Simulation summary

Q: What does HSE06@PBE give for Zn-site Mg (MgZn) (site 1 of 3) in Cd1 O4 Zn3 in No. 6 (sublattice concentration 1/12)?
A: The calculated width of the largest electronic gap close to EF is 2.068 eV and the calculated energy of the lowest unoccupied state relative to the highest occupied state is 2.068 eV.
In the lab, Cd1 O4 Zn3 (alloy, P63mc) shows a band gap of 2.46 eV (film, near-band-edge luminescence).

Q: What does RPBE give for Al1 In2 P3 in No. 156?
A: The calculated width of the largest electronic gap close to EF is 1.299 eV and the calculated energy of the lowest unoccupied state relative to the highest occupied state is 1.299 eV.

Q: What does HSEsol give for a neutral Cd monovacancy (VCd) in Cd1 Hg1 S1 Se1 in No. 160 (cell size N_atoms = 28)?
A: The calculated width of the largest electronic gap close to EF is 0.455 eV, the calculated energy of the lowest unoccupied state relative to the highest occupied state is 0.043 eV, the cell spin magnetic moment is 2 μ_B and the maximum spin magnetic moment on a single atom is 0.218 μ_B.

Q: What does r2SCAN give for Zr substituting for Sc in MgScSe2I in I-4m2 (1 in 5)?
A: The calculated width of the largest electronic gap close to EF is 1.759 eV and the calculated energy of the lowest unoccupied state relative to the highest occupied state is 0.324 eV.

Task: estimate the r²SCAN+D3(BJ)-ATM result for Sb-site Ge (GeSb) in orthorhombic zinc monoantimonide (sublattice concentration 1/16).
Answer: calculated width of the largest electronic gap close to EF 0.306 eV and calculated energy of the lowest unoccupied state relative to the highest occupied state 0.000 eV
Experimentally, undoped ZnSb (Pbca) has a band gap of 0.5 eV (298 K).

Q: What does r²SCAN+D3(BJ) give for As1 In3 P2 in No. 156?
A: The calculated width of the largest electronic gap close to EF is 0.867 eV and the calculated energy of the lowest unoccupied state relative to the highest occupied state is 0.867 eV.

Q: What does BLYP give for a neutral O vacancy (3-fold site) in MnSnO4 in P2/m (24-atom cell)?
A: The calculated width of the largest electronic gap close to EF is 0.287 eV and the calculated energy of the lowest unoccupied state relative to the highest occupied state is 0.287 eV.

Task: estimate the HSE03 result for Hf1 O8 Ti1 Zr2 in No. 3.
Answer: calculated width of the largest electronic gap close to EF 4.318 eV and calculated energy of the lowest unoccupied state relative to the highest occupied state 4.318 eV

Q: What does HSEsol give for a neutral Zr interstitial in Zr2TiSnN4Cl4 in Fmm2 (36-atom cell)?
A: The calculated width of the largest electronic gap close to EF is 1.234 eV and the calculated energy of the lowest unoccupied state relative to the highest occupied state is 1.234 eV.

Task: estimate the PBE result for Te-site I (ITe) in wurtzite magnesium telluride in No. 186 (sublattice concentration 1/18).
Answer: calculated width of the largest electronic gap close to EF 2.469 eV and calculated energy of the lowest unoccupied state relative to the highest occupied state 0.000 eV
As measured, undoped MgTe (β, wurtzite, P63mc) has a band gap of 3.49 eV (direct).

Task: estimate the r2SCAN result for a neutral Si-on-Ge antisite (SiGe) in Ge3 N8 Si3 in No. 174 (cell size N_atoms = 28).
Answer: calculated width of the largest electronic gap close to EF 3.802 eV and calculated energy of the lowest unoccupied state relative to the highest occupied state 3.802 eV

Task: estimate the LDA result for a 2D slab of Bi2 Sb2 Se3 Te3.
Answer: calculated width of the largest electronic gap close to EF 0.364 eV and calculated energy of the lowest unoccupied state relative to the highest occupied state 0.364 eV